First-principles data

Calculations on Ni5PtCo2 [P4/mmm, tetragonal] with PBEsol yield an electronic density of states near the Fermi level (within about 0.2 eV) of 1.436 states/eV per atom, a degree of spin polarisation around EF of -76.38 % and a largest single-site spin moment (m_max) of 1.739 μB.

Calculations on lithium iron arsenide [P4/nmm, tetragonal] (spins ferromagnetic) with r2SCAN yield a computed Eg of 0.00 eV.

Experiment gives unstrained ZnO (P63mc) a band gap of 3.3 eV (298 K). With GW (G₀W₀@PBE), we obtain for rock-salt ZnO [Fm-3m] (+1% biaxial strain in the (001) plane) a computed Eg of 2.02 eV.

Calculations on ilmenite-type zinc tin trioxide [R-3, rhombohedral] with PBEsol yield a V/N of 11.5 A^3/atom.

With PBE, we obtain for AlRuAuIr [Pmmm, orthorhombic] (at 9 GPa) an electronic density of states near the Fermi level (within about 0.2 eV) of 0.758 states/eV per atom and an avg. Fermi velocity vF of 4.165 10⁵ m/s.

With LDA, we obtain for MgZnO2 [P3m1] (P3m1 order with 17% unlike pairs) a V/N of 11.5 A^3/atom.

With vdW-DF, we obtain for cubic VCaO3 [Pm-3m, cubic] an electronic density of states near the Fermi level (within about 0.2 eV) of 0.342 states/eV per atom and a degree of spin polarisation around EF of 19.73 %.

With PBE+D3(BJ), we obtain for Ga2In2Se3Te [P3m1, trigonal] (-1.5% biaxial strain in the (0001) plane) an εzz (z normal to the (0001) plane) of 1.053 %.

When AgAlS2 (P3m1) is measured, the volume is 18.14 Å³/atom (diffraction). With WC, we obtain for silver thioaluminate [P3m1, trigonal] a V/N of 18.0 A^3/atom.

With PBE, we obtain for ZnMgTe2 [Pm, monoclinic] an energy difference ΔE with respect to the Cm arrangement having 58% dissimilar-atom pairs of 3.604 meV atom⁻¹.

Calculations on LiLaSb2O7 [I-4m2] with PET-OMAD-S (machine-learned potential) yield a V/N of 13.8 A^3/atom.

Calculations on Pt3Ni3Sn2 [P-4m2] with vdW-DF-C09 yield an enthalpy of formation of -0.29 eV per atom.

Calculations on NaCl-type hafnium(IV) carbide with r2SCAN yield an electronic density of states near the Fermi level (within about 0.2 eV) of 0.117 states/eV per atom.

Calculations on Ti2Si3C5 [P3m1, trigonal] (+2.4% uniaxial strain along [1-100], other dimensions held) with PBE (remark: doubtful) yield a hole effective mass mh* harmonically averaged over directions of 0.680 m_0.

Calculations on NbNaOH3 [P-1, triclinic] with PBEsol yield an electronic density of states near the Fermi level (within about 0.4 eV) of 0.179 states/eV per atom.

Calculations on MnRbAs3O9 [P-6c2, hexagonal] with PBE+U yield a largest single-site spin moment (m_max) of 4.620 μB.

Calculations on ZnCdMgO3 [P3m1, trigonal] (-0.5% biaxial strain in the (0001) plane) with PBE+D3(BJ) (remark: doubtful: the gap is so narrow that the bands may be crossed or inverted) yield a computed Eg of 0.10 eV.

Calculations on rock salt caesium fluoride [Fm-3m, cubic] (+1.5% biaxial strain in the (001) plane) with rev-vdW-DF2 yield an elastic strain energy of 2.132 meV atom⁻¹ and a mean in-plane stress σ∥ (positive = tensile) of 0.789 GPa.

With PBE, we obtain for GaAgSSe [P1, triclinic] (P1 order with 67% unlike pairs) a V/N of 24.0 A^3/atom.

Calculations on Pb2CaTeO6 [Fm-3m, cubic] with LAK yield a computed direct gap Eg,dir of 3.105 eV.

Calculations on W2Mo2S3Se5 [P3m1] with GFN1-xTB (tight binding) yield an electron effective mass m* of 0.95 m_0.

With r2SCAN, we obtain for Ge3SnS2Te2 [P4/mmm, tetragonal] (at 1.5 GPa) a V/N of 24.4 A^3/atom.

Calculations on Sn3NbS8 [R-3m, rhombohedral] with BLYP (remark: without LO-TO splitting) yield a highest Γ-point phonon frequency of 318 cm^-1.

Calculations on PdRbCsIBr5 [Imm2, orthorhombic] with PBEsol yield a V/N of 32.9 A^3/atom.